Computed values

tetragonal CaPdGeSi2 (space group I4mm, No. 107) | PBEsol | average volume per atom 18.1 Å³/atom
Si6ICl2 (space group C2/m) | r2SCAN+rVV10 | average volume per atom 24.8 Å³/atom
Sc2RhPd (space group Fm-3m) | PBEsol | average volume per atom 16.8 Å³/atom
monoclinic BaSn4O2(BO3)2 (space group C2/c, No. 15) | r2SCAN | average volume per atom 18.6 Å³/atom
NiAs-type IrTe, spin polarization neglected | r2SCAN+rVV10 | average volume per atom 20.1 Å³/atom [experiment: IrTe (P63/mmc): volume 18.09 Å³/atom (diffraction)]
RaPbSn (space group P-3m1) | r2SCAN+rVV10 | average volume per atom 38.5 Å³/atom
cubic K2Pb2O3 (space group I213, No. 199) | r2SCAN | average volume per atom 21.5 Å³/atom [experiment: volume 21.31 Å³/atom (diffraction)]
PdGeO3 (space group Pmma) | r2SCAN | average volume per atom 13.0 Å³/atom
Li3CuO2 (space group R-3m) | r2SCAN | average volume per atom 9.2 Å³/atom
rhombohedral In2GeP2 (space group R3m, No. 160) | r2SCAN | average volume per atom 25.3 Å³/atom
tetragonal SrSnBi2 (space group P4/mmm, No. 123) | r2SCAN+rVV10 | average volume per atom 30.6 Å³/atom
rhombohedral Na2TiMoO6 (space group R-3, No. 148) | HSE06 | average volume per atom 12.2 Å³/atom
cubic Cs2CaGeF6 (space group Fm-3m, No. 225) | HSE06 | average volume per atom 18.7 Å³/atom
Sm2O2Se (space group P-3m1) | r2SCAN | average volume per atom 18.7 Å³/atom [experiment: volume 18.36 Å³/atom (diffraction)]
CsInSBr2 (space group Pnma) | r2SCAN+rVV10 | average volume per atom 33.5 Å³/atom
orthorhombic PbPtO2 (space group Imma, No. 74) | HSE06 | average volume per atom 15.4 Å³/atom